Simulation summary

Calculations on hexagonal WSi2 [P6222] with r²SCAN yield a computed E_g of 0.15 eV. In the lab, WSi2 (hexagonal, P6222) shows a band gap of 0.4 eV (film, thermal gap from intrinsic region above 800 K, metastable phase, sheet resistivity vs temperature). Calculations on SiC [P3m1] (external pressure of 2 GPa) with LDA yield a volume per atom of 10.0 Å³/atom. In the lab, SiC (24-layer polytype, R3m) at ambient pressure shows a volume of 10.37 Å³/atom (diffraction). Calculations on CuAu-type PtNi with r²SCAN yield a polycrystalline longitudinal elastic wave velocity v_l of 4.798 km/s, a shear sound speed (polycrystalline) of 2.513 km/s and a Debye temperature from elastic wave velocities of 354.7 K. With PET-OMat-S (machine-learned potential), we obtain for ordered W0.5Mo0.5O3 [P4/mmm] a C44 of 76.15 GPa. Calculations on NbGaSe4 [P2/m] ((100) plane strained biaxially by +1.6%, remaining dimensions unchanged) with PBE+D3(BJ) yield a mean nearest-neighbour (NN) spacing of 2.567 angstrom, a distance from gallium to the closest atom in its first coordination shell of 2.545 angstrom and a longest Ga bond length in the first coordination shell of 2.788 angstrom. With WC, we obtain for Ru2SrAs2 [I4/mmm] (ε_[100] = -2%, uniaxial) an electronic DOS in a window of about ±0.2 eV centered on the Fermi energy of 0.366 states/eV per atom. With HSE06@PBE, we obtain for SnCdO3 [Cm] (-1% isotropic strain within the (100) plane) a computed E_g of 1.90 eV. Measurements on unstrained SnCdO3 (Pnma) find a band gap of 3.0 eV (powder). With GGA-PBEsol, we obtain for B2 AgMg (-1.5% isotropic strain within the (111) plane) an electronic DOS in a window of about ±0.2 eV centered on the Fermi energy of 0.282 states/eV per atom, an avg. Fermi velocity v_F of 12.90 10⁵ m/s, an E_strain of 4.609 meV atom⁻¹ and a ⟨σ_∥⟩ (tension positive) of -2.761 GPa. Calculations on PaN [P63/mmc] with revTPSS yield an electronic DOS in a window of about ±0.2 eV centered on the Fermi energy of 0.944 states/eV per atom and an energy relative to the rock-salt phase of 523.4 meV atom⁻¹. Calculations on InSc2N3 [P-3m1] with PW91 yield a volume per atom of 12.1 Å³/atom. Calculations on ScLa3Br3 [Pm-3m] (fixed La3GaBr3 cell) with GGA-PBE yield a mean nearest-neighbour (NN) spacing of 3.073 angstrom and a ⟨d_NN⟩ (Sc site, 6-fold coordination) of 3.073 angstrom. With GGA-PBE, we obtain for SnSiGe2 [Pmm2] (at 1 GPa) a lattice parameter a of 4.138 angstrom, a lattice parameter b of 4.171 angstrom, a c-axis lattice parameter of 5.884 angstrom, a theoretical density of 4.775 g cm⁻³, a mean nearest-neighbour (NN) spacing of 2.506 angstrom and a distance from germanium to the closest atom in its first coordination shell of 2.464 angstrom. Calculations on Al3AgNi [P3m1] (+1.2% isotropic strain within the (0001) plane) with r²SCAN+rVV10 yield an electronic DOS in a window of about ±0.4 eV centered on the Fermi energy of 0.205 states/eV per atom, an E_strain of 3.751 meV atom⁻¹ and a ⟨σ_∥⟩ (tension positive) of 3.222 GPa. With GGA-PBEsol, we obtain for Sc7Cl10 [C2/m] (-1.5% biaxial strain in the (001) plane, other dimensions held) a mean nearest-neighbour (NN) spacing of 2.497 angstrom, a distance from scandium to the closest atom in its first coordination shell of 2.417 angstrom and a longest Sc bond length in the first coordination shell of 2.656 angstrom. Calculations on AlNiFeAg [F-43m] with GGA-PBEsol (remark: doubtful) yield an electronic DOS in a window of about ±0.2 eV centered on the Fermi energy of 0.750 states/eV per atom and a spin polarization near E_F of -51.94 %. Calculations on Hf2VCN2 [Imm2] (-4.5% biaxial strain in the (010) plane) with WC (remark: not the ground state; doubtful) yield an electronic DOS in a window of about ±0.2 eV centered on the Fermi energy of 0.473 states/eV per atom. Calculations on Pt2Si [Pnma] with GGA-PBEsol yield a ΔE_f of -0.66 eV atom⁻¹. Measurements on Pt2Si (I4/mmm) find a formation enthalpy of -213 kJ/mol, or -0.737 eV/atom (298 K). Calculations on AlScO3 [R-3c] (external pressure of 20 GPa) with AM05 (remark: doubtful: the differences between the cells may be largely numerical noise or rounding) yield a m_e* of 2.00 m_0. With revPBE, we obtain for PbHfSr2O6 [Fm-3m] (remark: without LO-TO splitting) a maximum zone-center phonon frequency (no LO-TO splitting) of 759 1/cm. Calculations on ZrAl2SrO6 [R32] with r²SCAN yield a ΔE_f of -3.34 eV atom⁻¹. With GGA-PBEsol, we obtain for D023 Al3Hf [I4/mmm] (ε_[001] = +2%, uniaxial) an electronic DOS in a window of about ±0.2 eV centered on the Fermi energy of 0.265 states/eV per atom, an E_strain of 3.799 meV atom⁻¹ and a longitudinal stress in uniaxial tension (+) or compression (−) of 3.822 GPa. Calculations on Ga4Al3P7 [R3m] (R3m order with 14% unlike pairs) with GFN1-xTB (tight binding) yield a volume per atom of 22.0 Å³/atom. With PBE+D3(BJ), we obtain for MoAsF [R3m] (+0.75% uniaxial strain along [1-100]) (remark: doubtful) a m_e* of 0.88 m_0. Calculations on tetragonal GaAgS2 (initial space group Cc) with GGA-PBE yield a volume per atom of 22.1 Å³/atom. Measurements on it find a volume of 21.15 Å³/atom (diffraction). Calculations on HgCdSeTe [P3m1] ([0001], [11-20] shear strain component = +6.75%) with LDA yield a computed E_g of 0.00 eV. With MACE-MPA-0 (machine-learned potential), we obtain for ordered NiGa0.25Al1.75 [R3m] a C44 of 45.89 GPa. With mBJ, we obtain for AlInSc2N4 [I-4m2] ((100) plane strained biaxially by +1.6%, remaining dimensions unchanged) a computed smallest direct gap of 2.557 eV. With WC, we obtain for Hf3ZrSe8 [P-4m2] (remark: doubtful: it includes the strain energy of another functional's geometry) a ΔE_f of -1.07 eV atom⁻¹. With PET-OMat-S (machine-learned potential), we obtain for Au2O3 [Fdd2] (at 6 GPa) a volume per atom of 12.9 Å³/atom. In experiments on Au2O3 (Fdd2) at ambient pressure, the volume is 12.95 Å³/atom (diffraction). Calculations on In2GaAlP2As2 [Pm] (Pm order with 62% unlike pairs) with GGA-PBE yield a volume per atom of 24.9 Å³/atom. Calculations on In4Ag6AuNi [Cm] (+2% isotropic strain within the (010) plane) with PET-OMAD-S (machine-learned potential) yield a volume per atom of 17.9 Å³/atom. Calculations on a two-dimensional structure of MoW2S4Se2 with HSE yield a computed E_g of 2.32 eV.